Computed values

HSEsol gives La2MoN2O2 in P-6m2 (at p = 2.5 GPa) a max. atomic spin moment ms of 0.892 μB.
GGA-PBE gives ZrC in Fm-3m (on the lattice of TiC) a mean nearest-neighbour distance of 2.166 Å and a ⟨d⟩ from the Zr site to its 6 NNs of 2.166 Å.
PET-OMat-S (machine-learned potential) gives LuGa3 in Pm-3m (+3% uniaxial strain along [111]) a V/N of 19.2 Å³ per atom. In the lab, unstrained LuGa3 (Pm-3m) shows a volume of 18.11 Å³/atom (diffraction).
LDA (VWN) predicts that Ni3Cu3Sn2 in R-3m has an average DOS within approximately ±0.2 eV of the Fermi level of 0.434 states/eV per atom.
GGA-PBEsol gives ZnSnN2 in R-3m (lattice parameters set to ZnGeN2 values) a min. optical phonon freq. at Γ (imag. as negative) of 151.9 1/cm.
revTPSS predicts that GeSiO4 in I-4 (biaxially strained by +2.4% in the (110) plane, cell otherwise fixed) (remark: doubtful) has a hole effective mass mh* harmonically averaged over directions of 5.118 m0.
PET-MAD-S 1.6 (machine-learned potential) gives Ga3PAs2 in P3m1 (biaxial ε∥ = +1%, (0001) plane) a min. optical phonon freq. at Γ (imag. as negative) of 58.67 1/cm.
r2SCAN meta-GGA gives HfAl in P4/mmm (remark: without LO-TO splitting) a highest Γ-point phonon frequency of 279 1/cm.
GGA-PBE gives BaLaSn2O6 in R32 (at 3 GPa) an average DOS within approximately ±0.2 eV of the Fermi level of 0.106 states/eV per atom.
vdW-DF-cx predicts that WMoCo2Al4 in Pmm2 (biaxial ε∥ = -0.5%, (001) plane) (remark: not the ground state) has an average DOS within approximately ±0.2 eV of the Fermi level of 0.813 states/eV per atom, an electron spin polarization in an energy window around EF of 4.56 % and a max. atomic spin moment ms of 0.495 μB.
MACE-MPA-0 (machine-learned potential) gives LuNbO4 in P-4m2 (at p = 8 GPa) a V/N of 10.8 Å³ per atom.
r2SCAN meta-GGA gives WP2 in C2/m a min. P–1NN distance of 2.184 Å and a longest center-to-vertex distance in the P coordination polyhedron of 2.746 Å.
mBJ gives InSc2N3 in P3m1 (on the lattice of InGa2N3) a theoretical smallest direct gap of 3.247 eV.
LAK predicts that Ga3Al3P5As in Pmm2 ([100] axis strained uniaxially by +1%) has a theoretical band gap Eg of 2.16 eV.
GGA-PBE gives MgZn7O8 in R3m (biaxial ε∥ = -1.5%, (10-10) plane) a conduction-band effective mass of 0.16 m0.
optB88-vdW predicts that WSSe in P-3m1 ([11-20] axis strained uniaxially by +0.75%) has a min. optical phonon freq. at Γ (imag. as negative) of 23.20 1/cm.
PBE+D3 predicts that Cd2MgZnSe4 in P2221 has a V/N of 26.7 Å³ per atom.
GGA-PBEsol gives Na3SbS4 in I-43m ([111] axis strained uniaxially by +2%) a V/N of 22.4 Å³ per atom. In the lab, unstrained Na3SbS4 (P-421c) shows a volume of 23.39 Å³/atom (diffraction).
GGA-PBE gives Sn3S2Te in P-3m1 (lattice parameters set to Pb3S2Te values) a min. optical phonon freq. at Γ (imag. as negative) of -95.15 1/cm.
GGA-PBEsol predicts that WMoO6 in Amm2 (biaxial ε∥ = +2%, (001) plane) has a strain energy per atom of 9.925 meV/atom and an average in-plane stress (tensile positive) of 5.669 GPa.
PBEsol+D3(BJ) gives a 2D sheet of BiSbS3 (biaxial strain ε∥ = +3%) a conduction-band effective mass of 0.14 m0.
DFT-LDA gives ZnGeN2 in P3m1 a formation energy of -0.50 eV/atom.
SCAN predicts that GeSi7 in P-43m (biaxial ε∥ = -2.25%, (001) plane) has a min. optical phonon freq. at Γ (imag. as negative) of 116.8 1/cm.
r2SCAN meta-GGA predicts that SiO2 in C2221 has a formation energy of -3.05 eV/atom. Experimentally, SiO2 (alpha, P3121) has a formation enthalpy of -910.94 kJ/mol, or -3.1471 eV/atom (298 K).
r2SCAN meta-GGA gives BaCaTi2O6 in P4/mmm ([110] axis strained uniaxially by +1%) a conduction-band effective mass of 0.63 m0.
GGA-PBE gives rutile WO2 (at p = 2.5 GPa) an average DOS within approximately ±0.2 eV of the Fermi level of 0.255 states/eV per atom.
r2SCAN+D3(BJ) gives Mg2HfSiO6 in R3 (remark: without LO-TO splitting) a highest Γ-point phonon frequency of 734 1/cm.
PET-MAD-S 1.6 (machine-learned potential) gives Na5LiSe6 in P-62m ([001] axis strained uniaxially by +1.6%) a V/N of 25.3 Å³ per atom.
EAM (force field) predicts that CoNi2Pd2 in R3m (remark: without LO-TO splitting) has a highest Γ-point phonon frequency of 273 1/cm.
GGA-PBEsol gives cubic SrTiO3 in Pm-3m (-1.6% uniaxial strain along [111]) a strain energy per atom of 2.845 meV/atom and a σ_uniaxial (tensile > 0) of -4.663 GPa.
GGA-PBE gives a 2D sheet of Mo2SSe3 (biaxial strain ε∥ = -1.5%) a theoretical band gap Eg of 1.60 eV.
DFT-LDA gives NbSnSe2Te2 in P2/m (biaxial ε∥ = -3%, (001) plane) an average DOS within approximately ±0.2 eV of the Fermi level of 0.434 states/eV per atom.